Calculations on SrHOI in P63mc (-1% biaxial strain in the (0001) plane) with PBEsol yield an atomic volume of 21.6 Å3/atom. Calculations on CoPtSi2 in Pmn21 with PBEsol yield a bulk resistivity at room temperature of 25.2 μΩ cm. With HSE06+D3(BJ), we obtain for Ge2SnS3Se3 in P3m1 a theoretical electronic band gap of 0.54 eV. With r2SCAN+SOC, we obtain for Fe2SnGe in P4/mmm a theoretical electronic band gap of 0.00 eV. Calculations on rock-salt CaO in Fm-3m (+1.5% shear strain between [110] and [001]) with PBEsol yield an E(ε) − E(0) of 0.737 meV per atom and a shear stress component of 1.164 GPa. With MS0, we obtain for BaSrMg4In2Ga2 in Amm2 an atomic volume of 26.8 Å3/atom. With PBEsol, we obtain for LaScAl2 in Fm-3m a density of states within about 0.2 eV of the Fermi energy of 0.428 states/eV per atom, a mean Fermi velocity ⟨vF⟩ of 4.272 10⁵ m/s, a modulus of rigidity (Hill average) of 41.09 GPa, an aggregate Young's modulus Y (VRH) of 101.6 GPa, a C11 of 86.32 GPa and a C12 of 53.08 GPa. Calculations on MgInAlTe4 in I-4 (-2% axial strain in the [100] direction) with PBE0-1/3 yield a theoretical electronic band gap of 3.27 eV. With r2SCAN, we obtain for InGaMgO4 in Imma a lowest ω_opt(Γ) (< 0 if imaginary) of 97.69 cm^-1, a mean κ_lat (T = 300 K) of 15.84 W m-1 K-1 and a direction-averaged lattice contribution to the thermal conductivity at room temperature with every element isotopically pure of 15.91 W m-1 K-1. With mBEEF, we obtain for Hf2TiZr6Ag3 in Cmmm a density of states within about 0.4 eV of the Fermi energy of 0.817 states/eV per atom. Calculations on GaAl2As2Sb in Imm2 with PBEsol yield a theoretical minimum direct energy gap of 1.036 eV. Calculations on Cd4HgS3Te2 in R3m (applied [11-20]–[1-100] shear of +2.25%) with r2SCAN (remark: without LO-TO splitting) yield a maximum zone-center phonon frequency (no LO-TO splitting) of 284 cm^-1. Calculations on Ge3S2Se4 in P-3m1 with vdW-DF2 yield a lowest ω_opt(Γ) (< 0 if imaginary) of 25.60 cm^-1. Calculations on ZrNbRuC in P63mc with MACE-MPA-0 (machine-learned potential) yield a formation enthalpy of -0.41 eV/atom. Calculations on Al3AsSb2 in I-4m2 (-1.5% axial strain in the [001] direction) with HSE06 yield a theoretical minimum direct energy gap of 1.600 eV. Calculations on AlB5P5As in Pm (+2% uniaxial strain along [010], other dimensions held) with rMS-RPBEl yield an E(ε) − E(0) of 4.643 meV per atom and a uniaxial stress (tension positive) of 5.664 GPa. With LAK, we obtain for YLaInSn in F-43m a density of states within about 0.2 eV of the Fermi energy of 0.789 states/eV per atom and a mean Fermi velocity ⟨vF⟩ of 4.273 10⁵ m/s. Calculations on Mg2Hg2ZnS5 in I-4m2 with r2SCAN yield an atomic volume of 23.3 Å3/atom. With r2SCAN, we obtain for CuCo2Al3 in P4/mmm (cell parameters taken from AgCo2Al3) a lowest ω_opt(Γ) (< 0 if imaginary) of 96.05 cm^-1. With r2SCANh, we obtain for RbAgTe in P63/mmc (cell parameters taken from CsAgTe) a theoretical minimum direct energy gap of 1.148 eV. With r2SCAN, we obtain for HfZrPb4 in P-1 a bulk elastic modulus of 79 GPa. With PET-OMat-S (machine-learned potential), we obtain for LaRu2Sb2 in I4/mmm a bulk elastic modulus of 100 GPa. With r2SCAN, we obtain for ScSbNi2O6 in R3 (-0.5% biaxial strain parallel to (11-20)) (remark: not the ground state) a largest on-site spin moment of 1.675 Bohr magnetons, an E(ε) − E(0) of 0.530 meV per atom and an average in-plane stress (tensile positive) of -1.587 GPa. In the lab, unstrained ScSbNi2O6 (R3) shows an ordered moment of 1.72 μB (for Ni, 4 K, neutron powder diffraction). Calculations on MgZnSe2 in R3m with MACE-MPA-0 (machine-learned potential) yield a modulus of rigidity (Hill average) of 20.79 GPa, an aggregate Young's modulus Y (VRH) of 54.88 GPa, a C11 of 84.88 GPa, a C12 of 37.37 GPa, a C13 of 30.26 GPa and a C33 of 92.24 GPa.